Computed values

compound & symmetry & case & functional & remark & result & measured \\
\hline
GaBN$_{2}$ & P$\bar{4}$m2 & - & GGA-PBEsol & - & single-crystal elastic constant C13 176.2 GPa; single-crystal elastic constant C33 503.0 GPa; single-crystal elastic constant C44 214.7 GPa; Hill-averaged Poisson ratio 0.223; H$_{V}$ (empirical estimate) 27.09 GPa; polycrystalline longitudinal elastic wave velocity v$_{l}$ 9.666 km s⁻¹ & - \\
MnLiPO & Pmma & - & r²SCAN & - & computed E$_{g}$ 0.00 eV & - \\
Pd$_{5}$Cu$_{4}$ intermetallic & I4/mmm & (100) biaxial strain, ε = +1% & EAM (force field) & - & mean atomic volume 13.8 Å³ per atom & - \\
Hg$_{4}$MgSe$_{2}$Te$_{3}$ & I$\bar{4}$m2 & - & r²SCAN & without LO-TO splitting & highest Γ-point phonon frequency 271 cm^-1 & - \\
Nb$_{8}$Re intermetallic & I4/mmm & under 8 GPa & HSE & - & computed E$_{g}$ 0.00 eV & - \\
NiFeYBaO$_{5}$ & P4mm & - & GGA-PBEsol & doubtful & average DOS within approximately ±0.2 eV of the Fermi level 0.496 states/eV per atom; spin polarisation near the Fermi level -31.97 %; highest spin magnetic moment among all atomic sites 3.115 Bohr magnetons & - \\
Li2SrGeSe4 & I-42m & at 1.5 GPa & SCAN & - & reciprocal of the direction-averaged inverse hole effective mass 0.614 m_e & - \\
GeIBr$_{2}$ & C2/m & - & DFT-LDA & - & reciprocal of the direction-averaged inverse hole effective mass 2.204 m_e & - \\
strontium lutetium hafnium oxide (SrLu$_{2}$HfO$_{6}$) & R$\bar{3}$ & - & MACE-MPA-0+D3(BJ) (machine-learned potential) & - & formation enthalpy -3.62 eV atom⁻¹ & - \\
Pt$_{4}$Pd$_{5}$ intermetallic & I4/mmm & under 6 GPa & r²SCAN & - & volume change -2.557 % & - \\
CoFe3Ni4 & P4/mmm & - & EAM (force field) & - & bulk modulus 149 GPa & - \\
Ni4Sn3Sb & C2/m & - & GGA-PBEsol & - & average DOS within approximately ±0.4 eV of the Fermi level 0.473 states/eV per atom; E − E(Pmm2 ordering) 0.950 meV/atom & - \\
Ti$_{2}$PtNi intermetallic & P2$_{1}$/m & - & PET-OMat-S (machine-learned potential) & - & lowest zone-center optical phonon frequency (negative if imaginary) 72.14 cm^-1 & - \\
GaBNP & Cmm2 & - & HSE06+D3(BJ) & - & computed smallest direct gap 2.049 eV & - \\
cubic lead hafnate & - & - & GGA-PBEsol & doubtful & reciprocal of the direction-averaged inverse hole effective mass 0.461 m_e & - \\
InCuSi$_{2}$O$_{6}$ & R3 & - & MACE-MPA-0 (machine-learned potential) & - & mean atomic volume 10.2 Å³ per atom & - \\
ZrPt5Co2 & I4/mmm & - & r²SCAN & - & mass per unit volume 16.52 g/cm3; average nearest-neighbor distance ⟨d$_{NN}$⟩ 2.660 Å; lattice parameter a 3.932 Å; c-axis lattice parameter 15.40 Å; mean distance between the cobalt site and the 12 closest atoms 2.697 Å & - \\
C$_{2}$H$_{6}$N$_{10}$S$_{2}$ & P$\bar{1}$ & - & HISS & - & computed smallest direct gap 3.741 eV & - \\
NaCrS$_{2}$ (sodium chromium disulfide) & P$\bar{3}$m1 & - & r2SCAN+SOC & - & net magnetization 0.75 Bohr magnetons per atom & - \\
MoPd$_{12}$ intermetallic & Im$\bar{3}$ & - & r2SCAN-L & - & mean atomic volume 15.8 Å³ per atom & - \\
Sc3CoCd & P63/mmc & - & MACE-MPA-0 (machine-learned potential) & - & mean atomic volume 21.1 Å³ per atom & - \\
NaAlSiS4 & I-4 & - & PET-OMAD-S (machine-learned potential) & without LO-TO splitting & highest Γ-point phonon frequency 522 cm^-1 & - \\
Mg$_{2}$Ge$_{2}$Se$_{3}$Te$_{3}$ & Cm & - & rev-vdW-DF2 & - & mean atomic volume 26.8 Å³ per atom & - \\
Ni2AlIn & Pmma & - & GGA-PBEsol & - & mean atomic volume 15.3 Å³ per atom & - \\
H$_{8}$Mn$_{3}$P$_{2}$O$_{12}$ & P2$_{1}$/c & - & GGA-PBEsol & not the ground state & formation enthalpy -1.54 eV atom⁻¹ & - \\
yttrium gallium oxide (Y$_{3}$GaO$_{6}$) & Cmc2$_{1}$ & +2.4% strain along the [100] axis, no transverse cell relaxation & HSE & - & computed E$_{g}$ 5.29 eV & unstrained Y3GaO6 (Cmc21): band gap 5.49 eV (powder, UV-visible absorption) \\
Cs2PoI6 & Fm-3m & +1.5% biaxial strain in the (110) plane & r²SCAN & - & computed E$_{g}$ 1.82 eV & - \\
niobium germanide (Nb$_{2}$Ge) & I4/mcm & - & PET-MAD-S 1.6 (machine-learned potential) & - & G$_{H}$ 85.27 GPa; VRH Young's modulus 217.5 GPa; single-crystal elastic constant C11 262.8 GPa; single-crystal elastic constant C12 110.5 GPa; single-crystal elastic constant C13 113.9 GPa; single-crystal elastic constant C33 249.2 GPa & - \\
Be$_{5}$Cd$_{3}$S$_{4}$Se$_{4}$ & P3m1 & under 12 GPa & HSE & - & m$_{e}$* 0.36 m_e & - \\
scandium bismuth oxide (ScBiO$_{4}$) & Cmmm & (010) biaxial strain, ε = +1% & r²SCAN & - & mean atomic volume 13.2 Å³ per atom & - \\
lanthanum cobalt silicide (La$_{2}$Co$_{2}$Si) & R$\bar{3}$m & - & HSE & - & formation enthalpy -0.19 eV atom⁻¹ & - \\
calcium tin bismuth oxide (Ca$_{2}$SnBiO$_{6}$) & R3 & - & MS2 & doubtful: it includes the strain energy of another functional's geometry & formation enthalpy -2.20 eV atom⁻¹ & - \\